DFT results

Formula  Space group  Case  Method  Remark  Result  experiment
face-centered cubic Co  -  (1 1 0) surface plane, 6.2 Å thin film  DFT-PBEsol  -  density of states within about 0.2 eV of the Fermi energy 1.244 states/eV per atom; spin polarisation near the Fermi level -74.88 %; largest single-site spin moment (m_max) 1.879 μB  -
Mo1 Pt1  -  (100)-oriented film, ~9 Å thick ({0001} of the parent hexagonal lattice), outermost Mo replaced by Fe  DFT-PBEsol  -  density of states within about 0.2 eV of the Fermi energy 1.035 states/eV per atom; spin polarisation near the Fermi level -19.11 %; largest single-site spin moment (m_max) 2.934 μB  -
IrGe  Pnma  (001) surface, 12.5 Å film  rev-vdW-DF2  doubtful: the average over energy may be far from the value at the Fermi level itself, and can even change the other way  density of states within about 0.2 eV of the Fermi energy 0.434 states/eV per atom  -
ZrTi2N3  Immm  -  DFT-PBE  -  density of states within about 0.2 eV of the Fermi energy 0.425 states/eV per atom  -
rock-salt HfC  -  (0 0 1) surface plane, 20.9 Å thin film  DFT-PBEsol  -  density of states within about 0.2 eV of the Fermi energy 0.117 states/eV per atom  -
rock-salt SiC  Fm-3m  (0 0 1) surface plane, 12.2 Å thin film  PBE+D3  -  density of states within about 0.2 eV of the Fermi energy 0.241 states/eV per atom  -
B1 In1 P2  R3m  -  DFT-PBE  -  density of states within about 0.2 eV of the Fermi energy 0.077 states/eV per atom  -
Nb1 Se4 Y1  P2/m  two-dimensional crystal, 3L  vdW-DF  -  density of states within about 0.2 eV of the Fermi energy 0.179 states/eV per atom  -
Pt1 Sn4  Ccce  (0 0 1) surface plane, 9.8 Å thin film  WC  -  density of states within about 0.2 eV of the Fermi energy 0.571 states/eV per atom  -
S1 Se1 Ti1  P6_3mc  -  r2SCAN+rVV10  doubtful  density of states within about 0.2 eV of the Fermi energy 0.135 states/eV per atom  -
Co2 Sn1 Zn1  P4/mmm  -  RPBE  -  density of states within about 0.2 eV of the Fermi energy 0.584 states/eV per atom; ⟨vF⟩ 3.032 10⁵ m/s; spin polarisation near the Fermi level 19.62 %; largest single-site spin moment (m_max) 0.274 μB  -
epsilon-Ti2N  P4_2/mnm  (1 0 0) surface plane, 12.4 Å thin film  WC  -  density of states within about 0.2 eV of the Fermi energy 0.881 states/eV per atom  -
Au4 Cr1  I4/m  -  DFT (LDA)  -  density of states within about 0.2 eV of the Fermi energy 0.564 states/eV per atom; spin polarisation near the Fermi level 35.27 %; largest single-site spin moment (m_max) 3.398 μB  ordered moment = 3.2 μB (Au4X structure, for Cr, literature magnetic measurement)
Pd1 Pt1 Si2  P2_1/m  (0 1 0) surface plane, 5.3 Å thin film  DFT-r2SCAN  -  density of states within about 0.2 eV of the Fermi energy 0.366 states/eV per atom  -
Mg1 Tl1 Y1  P-62m  (10-10) surface plane, 13.1 Å thin film  DFT (LDA)  -  density of states within about 0.2 eV of the Fermi energy 0.653 states/eV per atom  -
Mo1 Si8 W3  Cmmm  (0 1 0) surface plane, 11.7 Å thin film  DFT-r2SCAN  -  density of states within about 0.2 eV of the Fermi energy 0.323 states/eV per atom  -